Formula  Space group  Case  measured  Functional  Result
NaRbSeO4  I-4  -  -  DSH  computed minimum direct energy gap 9.382 eV
rhombohedral CdZn₄SeTe₄  R3m  -2.4% biaxial strain parallel to (101̄0)  -  HISS  computed minimum direct energy gap 1.559 eV; E_strained − E_unstrained 10.07 meV/atom; average in-plane stress (σ_xx + σ_yy)/2 (tensile > 0) -2.397 GPa
O1-NiO2  P-3m1  +0.75% uniaxial strain along [1-100]  -  DSH  computed minimum direct energy gap 2.759 eV
tetragonal Be₂LiGaSe₄  I4̄2m  -  -  M06-2X  computed minimum direct energy gap 5.836 eV
MgGeSe2  R-3m  -  -  GLLB-SC  computed minimum direct energy gap 1.790 eV
orthorhombic YSc₃InN₅  Imm2  -  -  r²SCAN+rVV10  computed minimum direct energy gap 1.098 eV
monoclinic NaSr₂LaSe₄  P2/m  -  -  PBEsol+D3  computed minimum direct energy gap 1.303 eV
Sn6SiO8  F-43m  at 5 GPa  -  HISS  computed minimum direct energy gap 2.330 eV
cubic Sr₂AuP  Fm3̄m  -  -  HSE06  computed minimum direct energy gap 1.313 eV
trigonal HfPt₂Se₅Te  P3m1  -  -  HSE06+D3(BJ)  computed minimum direct energy gap 1.191 eV
orthorhombic AuGaSTe  I2₁2₁2₁  -  -  HISS  computed minimum direct energy gap 1.002 eV; directionally averaged hole effective mass (harmonic mean) 0.216 m_0
delafossite AgInO₂  R3̄m  -3% [112̄0] uniaxial strain  unstrained AgInO2 (3-layer polytype, R-3m): smallest direct gap = 3.0 eV (powder, diffuse reflectance)  PBEsol  computed minimum direct energy gap 0.963 eV
monoclinic Zn₇Se₄S₂Te  Cm  under +3.6% shear between [001] and [010]  -  HSE12s  computed minimum direct energy gap 1.966 eV
trigonal Mg₂PbS₃  P3̄m1  +1% biaxial strain parallel to (0001)  -  HSE06  computed minimum direct energy gap 2.490 eV
trigonal GaAl₂P₂As  P3m1  -  -  evGW@r²SCAN  computed minimum direct energy gap 2.914 eV
MgInAlO4  R3m  -  -  HSE06  computed minimum direct energy gap 4.533 eV
tetragonal Ag₂ScBO₄  I4̄  -  -  HSE06  computed minimum direct energy gap 2.941 eV
monoclinic ClI  P2₁/c  -  -  B1WC  computed minimum direct energy gap 2.147 eV
BaO  P63/mmc  -  BaO (NaCl type, Fm-3m): smallest direct gap = 3.98 eV (single crystal, 2 K, direct gap at X point)  M06-SX  computed minimum direct energy gap 3.245 eV
tetragonal Pb₄F₄I₃Br  I4mm  -  -  r²SCAN+rVV10+SOC  computed minimum direct energy gap 1.949 eV
triclinic Cd₄Hg₂S₄TeSe  P1  (001) in-plane biaxial strain of +4.5%, no out-of-plane cell relaxation  -  PBEsol0  computed minimum direct energy gap 1.473 eV
monoclinic BSF  P2₁/m  -  -  GW (G₀W₀@PBE)  computed minimum direct energy gap 5.395 eV
orthorhombic BaCaCdP₂  Cmc2₁  -  -  HSE06  computed minimum direct energy gap 1.758 eV
orthorhombic Al₃AsSb₂  Imm2  P = 6 GPa  -  PBE0  computed minimum direct energy gap 2.308 eV